Computed values

We ran r²SCAN+rVV10 on C8H11NO3S2 [P-1] and found that its mean atomic volume is 10.0 Å³/atom.
When LiMnNp2O8 [No. 65] is calculated with r²SCAN, the mean atomic volume is 12.0 Å³/atom.
When Ta2VSe4 [No. 12] is calculated with r²SCAN, the mean atomic volume is 19.7 Å³/atom.
When Y3ScSi2C [Immm] is calculated with r²SCAN, the mean atomic volume is 22.1 Å³/atom.
When Ca2Pd3Sn4 [No. 64] is calculated with r²SCAN, the mean atomic volume is 21.9 Å³/atom.
When Pd5Cu3 [No. 65] is calculated with r²SCAN, the mean atomic volume is 13.7 Å³/atom.
When K3PdSc2O6 [No. 12] is calculated with r²SCAN, the mean atomic volume is 13.6 Å³/atom.
When BaGa2Al [Pnma] is calculated with r²SCAN, the mean atomic volume is 24.9 Å³/atom.
When CaY6Se8 [No. 225] is calculated with r²SCAN+rVV10, the mean atomic volume is 25.1 Å³/atom.
When LaYSeS [No. 160] is calculated with r²SCAN, the mean atomic volume is 24.7 Å³/atom.
We ran r²SCAN on La2Ni2Zn3Al [No. 8] and found that its mean atomic volume is 18.6 Å³/atom.
We ran r²SCAN on RbIn(SO4)2 [No. 12] and found that its mean atomic volume is 15.4 Å³/atom.
When C3H10I3NO3Pb [No. 5] is calculated with r²SCAN+rVV10, the mean atomic volume is 15.2 Å³/atom. In experiments on it, the volume is 15.68 Å³/atom (293 K, diffraction).
We ran r²SCAN on Ni8Rh2Zn [No. 12] and found that its mean atomic volume is 11.4 Å³/atom.
When Rb2KSnBr5 [No. 36] is calculated with r²SCAN+rVV10, the mean atomic volume is 35.0 Å³/atom.
When Tl3NpO6 [No. 225] is calculated with r²SCAN, the mean atomic volume is 15.8 Å³/atom.